First-principles data

ZrAgIn [F-43m] / r2SCAN / volume: 22.6 Å^3/atom
MgHg3ZnTe5 (magnesium mercury zinc telluride) [R3m] / HSE06 / volume: 33.8 Å^3/atom
Zn2SeTe [P-4m2] / Stillinger-Weber (force field) / volume: 25.6 Å^3/atom
In5As4Sb [Imm2] / r2SCAN+D3(BJ)-ATM / volume: 29.4 Å^3/atom
Pb3SnS3Se [R3m] / r2SCAN / volume: 26.8 Å^3/atom
intermetallic Sc2TaZn6 [P6/mmm] / MACE-MPA-0 (machine-learned potential) / volume: 16.3 Å^3/atom
LiCaP (lithium calcium phosphide) [P-6m2] / PBEsol / volume: 19.3 Å^3/atom
PdCaF6 (palladium calcium fluoride) [R-3] / PBEsol / volume: 14.7 Å^3/atom; vs measured: volume = 14.18 Å³/atom (diffraction)
Sc3AgIn2 [P4/mmm] / N12 / volume: 21.1 Å^3/atom
intermetallic Ru2CdAl3 [Cmmm] / LDA / volume: 14.1 Å^3/atom
Zn3HgSeTe2S [Pm] / PET-OMat-S (machine-learned potential) / volume: 27.0 Å^3/atom
In2AlNP2 [I-4m2] / r2SCAN+SOC / volume: 20.3 Å^3/atom
CdMgSSe [Pmc21] / PET-MAD-S 1.6 (machine-learned potential) / volume: 25.7 Å^3/atom
AlRaO6I [P312] / PET-MAD-S 1.6 (machine-learned potential) / volume: 14.9 Å^3/atom
In4AlP4Bi [Imm2] / HSE12s / volume: 26.5 Å^3/atom
Ta4Sr2Ca5BaO18 [P-6] / r2SCAN / volume: 15.0 Å^3/atom
Ta3Ru [Immm] / vdW-DF-cx / volume: 16.6 Å^3/atom
Mg4ZnCdO6 (magnesium zinc cadmium oxide) [C2/m] / PBEsol / volume: 10.0 Å^3/atom
MgZrAu2Si2 (magnesium zirconium gold silicide) [P-6m2] / r2SCAN+D3(BJ)-ATM / volume: 17.3 Å^3/atom
chalcopyrite SnZnP2, -0.8% [001] uniaxial strain / PBEsol / volume: 22.2 Å^3/atom
TaMoN (tantalum molybdenum nitride) [P4/nmm] / SevenNet-0 (machine-learned potential) / volume: 12.6 Å^3/atom; vs measured: volume = 12.34 Å³/atom (diffraction)
intermetallic TiPtZn [P-3m1] / r2SCAN / volume: 15.2 Å^3/atom
emplectite BiCuS2, -0.8% [001] uniaxial strain / r2SCAN / volume: 21.9 Å^3/atom; vs measured: unstrained BiCuS2 (Pnma): volume = 21.85 Å³/atom (diffraction)
Ba2H3Br [P-3m1] / LAK / volume: 22.5 Å^3/atom; vs measured: volume = 21.56 Å³/atom (diffraction)
intermetallic Mo3Rh2Co [P-6m2] / r2SCAN / volume: 14.1 Å^3/atom
MgZnS2 (magnesium zinc sulfide) [Cm] / PBEsol / volume: 20.8 Å^3/atom
C15 Co2Ti / AM05 / volume: 11.7 Å^3/atom; vs measured: volume = 12.55 Å³/atom (diffraction)
PoSe2 [C2/m] / rVV10 / volume: 29.8 Å^3/atom
InAlTe2 [I4/mcm] / WC / volume: 29.6 Å^3/atom
intermetallic NbRu2Mo3 [Amm2] / r2SCAN / volume: 15.4 Å^3/atom
CuNb2Sb3 (copper niobium antimonide) [P-4m2], +0.75% [001] uniaxial strain / TM / volume: 19.3 Å^3/atom
KBa2BiO5 (potassium barium bismuth oxide) [Immm], biaxial ε∥ = -2%, (010) plane / r2SCAN / volume: 18.4 Å^3/atom